Calculated properties

PBEsol run on SrInO3 [Pm-3m] finished: DOS near EF (about ±0.4 eV) = 0.749 states/eV per atom, ω_max(Γ) of the simulation cell = 704.1 cm^-1
PBEsol run on Cs3SeO4H [P-43m] finished: frequency of the lowest Γ-point optical mode (negative values denote imaginary frequencies) = 24.03 cm^-1, mean electronic dielectric constant ε∞ = 2.808, n_avg (long-wavelength limit, mean over directions) = 1.676, birefringence (ne − no) = 0.000
PET-OMAD-S (machine-learned potential) run on α-rhombohedral B, at 10 GPa finished: C44 = 224.0 GPa, Poisson's ratio (Voigt–Reuss–Hill average) = 0.123, vL (polycrystal) = 14.12 km/s, isotropic aggregate VS = 9.261 km/s, θD from elastic constants = 1592 K [expt.: B (phase not stated) at ambient pressure: Poisson's ratio = 0.21, longitudinal speed of sound = 14.2 km/s (ceramic, ultrasonic velocity), transverse speed of sound = 9 km/s, Debye temperature = 1315 K (0 K)]
r2SCANh run on Ca3S2Se [P-3m1], -2.4% biaxial strain in the (10-10) plane finished: calculated bandgap = 3.04 eV
r2SCAN+SOC run on YSc2AlN4 [R-3m], at 9 GPa finished: calculated bandgap = 0.46 eV
r2SCAN run on CuGaSTe [I212121] (remark: doubtful) finished: static εr = 12.3
ωB97X run on ordered In0.5Al0.5P [P-4m2] finished: calculated Eg (direct) = 6.896 eV [expt.: In0.5Al0.5P (zincblende random alloy, F-43m): smallest direct gap = 2.6 eV (film, low-temperature optical absorption)]
HISS run on Pd5Ni [P4/mmm] finished: total magnetic moment per atom = 0.52 Bohr magnetons per atom
r2SCAN run on Ta2MoCo [P4/mmm] finished: DOS near EF (about ±0.2 eV) = 0.727 states/eV per atom, avg. Fermi velocity vF = 3.502 10⁵ m/s
LDA run on Sc2AgSn [Fm-3m] finished: ΔEf = -0.56 eV atom⁻¹
evGW@r2SCAN run on Ag2SnS2Te [Cmc21] finished: calculated bandgap = 0.89 eV
DSH run on RbIrTe2 [P63/mmc] finished: calculated Eg (direct) = 1.668 eV